Simulation summary

Q: What does r²SCAN+rVV10 give for Pb3Sn2Se4Te (space group R3m, rhombohedral)?
A: The volume is 29.1 Å³/atom.

Q: What does DFT (r2SCAN) give for ordered Mg0.5Zn0.5Hf (space group P4mm, tetragonal)?
A: The volume is 20.0 Å³/atom.

Q: What does BEEF-vdW give for RhSn2 (space group I4/mcm, tetragonal)?
A: The volume is 20.6 Å³/atom.
As measured, it has a volume of 19.37 Å³/atom (diffraction).

Q: What does MACE-MPA-0 (machine-learned potential) give for MgCd2STe2 (space group P3m1, trigonal)?
A: The volume is 32.2 Å³/atom.

Task: estimate the HSE06+D3(BJ) result for ordered InSbS1.5Se1.5 (space group R3m, rhombohedral) ((0001) biaxial strain, ε = +1%).
Answer: volume 23.8 Å³/atom

Q: What does HSE06+D3(BJ) give for alpha-NSe (under 1 GPa pressure)?
A: The volume is 16.4 Å³/atom.

Task: estimate the vdW-DF-C09 result for CaYAgGa (space group F-43m).
Answer: volume 22.9 Å³/atom

Task: estimate the hybrid DFT (HSE06) result for CuNb5 (space group Cmmm, orthorhombic).
Answer: volume 17.1 Å³/atom